Simulation summary

When W (Pm-3n) is measured, the volume is 16.42 Å³/atom (diffraction). DFT (r2SCAN) gives W (space group Pm-3n) a volume of 16.2 Å³/atom.
DFT (r2SCAN) predicts that NaCuCoS$_{2}$ (space group No. 156) has a volume of 17.2 Å³/atom.
DFT (PBE) gives Tl$_{2}$SbBr$_{5}$ (space group No. 4) a volume of 41.6 Å³/atom.
DFT (r2SCAN) gives Mn3Co6Sn2As (space group Immm) a volume of 12.7 Å³/atom.
r²SCAN+rVV10 gives Mn$_{2}$FeTe$_{3}$ (space group No. 59) a volume of 27.8 Å³/atom.
r²SCAN+U predicts that CrRh$_{2}$VO$_{6}$ (space group No. 146) has a volume of 10.2 Å³/atom.
Measurements on Co2CrGa (Fm-3m) find a volume of 12.23 Å³/atom (diffraction). DFT (PBE) gives full-Heusler Co$_{2}$CrGa a volume of 11.7 Å³/atom.
DFT (r2SCAN) predicts that MgCuBe (space group No. 91) has a volume of 12.7 Å³/atom.
r²SCAN+U predicts that K2MnWO5 (space group P4mm, no. 99) has a volume of 14.1 Å³/atom.
DFT (PBE) gives Sc3ReC4 (space group Immm) a volume of 11.7 Å³/atom.
r²SCAN+rVV10 predicts that half-Heusler VFeSb (NM calculation) has a volume of 15.7 Å³/atom.
r²SCAN+rVV10 predicts that Li$_{3}$Ru$_{2}$F$_{12}$ (space group No. 35) has a volume of 11.2 Å³/atom.
hybrid DFT (HSE06) predicts that Ra2AgO3 (space group Immm) has a volume of 19.5 Å³/atom.
DFT (r2SCAN) predicts that Mn$_{4}$ON$_{2}$ (space group No. 137) has a volume of 12.2 Å³/atom.
DFT (r2SCAN) gives MnPdC (space group No. 160) a volume of 11.5 Å³/atom.
r²SCAN+U gives Ni9Si2O15 (space group P1) a volume of 9.9 Å³/atom.
hybrid DFT (HSE06) predicts that LiMn$_{2}$CuP$_{2}$ (space group No. 115) has a volume of 16.0 Å³/atom.
In the lab, CdAl2S4 (I-4) shows a volume of 22.82 Å³/atom (diffraction). HSEsol predicts that defect chalcopyrite cadmium thioaluminate (space group No. 82) has a volume of 22.3 Å³/atom.
DFT (r2SCAN) gives HfNiBC (space group P4/nmm) a volume of 10.4 Å³/atom.
DFT (PBE) predicts that SrAlBO$_{4}$ (space group No. 9) has a volume of 12.1 Å³/atom.
In the lab, K2Ni3S4 (Fddd) shows a volume of 20.80 Å³/atom (diffraction). DFT (PBE) predicts that K$_{2}$Ni$_{3}$S$_{4}$ (space group No. 70) has a volume of 21.7 Å³/atom.
r²SCAN+rVV10 predicts that ZrTeSe (space group No. 156) has a volume of 28.4 Å³/atom.
r²SCAN+U+rVV10 gives LiMnRuBr6 (space group R3) a volume of 25.2 Å³/atom.
DFT (r2SCAN) gives Mg$_{3}$Zr$_{2}$N$_{3}$ (space group No. 139) a volume of 14.0 Å³/atom.